beta-W, -2.4% (110) biaxial strain; PBEsol; volume per atom 15.5 A^3/atom; vs experimental value: unstrained W (Pm-3n): volume 16.42 Å³/atom (diffraction)